CoNiAl2 in P2/m, monoclinic / PBE / lattice parameter a: 6.455 Å / b lattice parameter: 2.852 Å / c lattice constant: 8.163 Å / density: 6.004 g/cm³ / average nearest-neighbor distance ⟨dNN⟩: 2.476 Å / angle between the a and c axes of the conventional cell: 108.7 deg
InGaAlSb3 in P3m1, +1.5% uniaxial strain along [1-100] / PBEsol / lattice parameter a: 4.471 Å / c lattice constant: 10.84 Å / density: 5.158 g/cm³ / average nearest-neighbor distance ⟨dNN⟩: 2.684 Å / d_min(Sb–first shell): 2.658 Å / first-shell Sb bond distance (max.): 2.811 Å
Hf2TiGeO8 in P2, monoclinic / r2SCAN / lattice parameter a: 5.428 Å / b lattice parameter: 5.445 Å / c lattice constant: 5.691 Å / density: 6.774 g/cm³ / average nearest-neighbor distance ⟨dNN⟩: 1.928 Å / angle between the a and c axes of the conventional cell: 118.1 deg
MoGeSi in I4mm, tetragonal, +0.75% biaxial strain in the (001) plane / PBEsol / lattice parameter a: 3.269 Å / c lattice constant: 7.985 Å / density: 7.652 g/cm³ / average nearest-neighbor distance ⟨dNN⟩: 2.616 Å / d_min(Mo–first shell): 2.636 Å / first-shell Mo bond distance (max.): 2.726 Å
ordered Si0.5Ge0.5 in Amm2, orthorhombic, +2.4% biaxial strain in the (100) plane / PBE / lattice parameter a: 3.936 Å / b lattice parameter: 8.124 Å / c lattice constant: 11.48 Å / density: 3.643 g/cm³ / average nearest-neighbor distance ⟨dNN⟩: 2.437 Å / d_min(Si–first shell): 2.420 Å
Ca3Co8Sb4 in Fm-3m, cubic / PBE / lattice parameter a: 12.68 Å
Rb2CuSbCl6 in P-3m1, at 1.5 GPa / PBEsol / lattice parameter a: 7.017 Å / c lattice constant: 5.928 Å / density: 3.738 g/cm³ / average nearest-neighbor distance ⟨dNN⟩: 2.727 Å / d_min(Sb–first shell): 2.622 Å / first-shell Sb bond distance (max.): 2.622 Å
ordered CoGe0.25Si0.75 in R3, rhombohedral / PBEsol / lattice parameter a: 6.271 Å / c lattice constant: 7.732 Å / density: 7.428 g/cm³ / average nearest-neighbor distance ⟨dNN⟩: 2.320 Å / d_min(Ge–first shell): 2.353 Å / first-shell Ge bond distance (max.): 2.762 Å
RuCoNiAl6 in P3m1, trigonal / PBEsol / lattice parameter a: 4.014 Å / c lattice constant: 9.892 Å / density: 4.579 g/cm³ / average nearest-neighbor distance ⟨dNN⟩: 2.435 Å
NiCu3 in Cmmm, orthorhombic, at 6 GPa / r2SCAN / lattice parameter a: 2.643 Å / b lattice parameter: 4.051 Å / c lattice constant: 8.118 Å / density: 9.526 g/cm³ / average nearest-neighbor distance ⟨dNN⟩: 2.406 Å / d_min(Ni–first shell): 2.402 Å
Ag2PdO2 in Immm / PBEsol / lattice parameter a: 2.985 Å / b lattice parameter: 4.499 Å / c lattice constant: 9.935 Å / density: 8.816 g/cm³ / average nearest-neighbor distance ⟨dNN⟩: 2.126 Å / d_min(Ag–first shell): 2.250 Å; vs experiment: a = 3.008, b = 4.555, c = 9.898 Å (diffraction, on the paper's own axes)
ordered Si0.125Ge0.875 in Pmm2, orthorhombic / PBE / lattice parameter a: 4.039 Å / b lattice parameter: 13.31 Å / c lattice constant: 6.988 Å / density: 4.744 g/cm³ / average nearest-neighbor distance ⟨dNN⟩: 2.463 Å / d_min(Si–first shell): 2.400 Å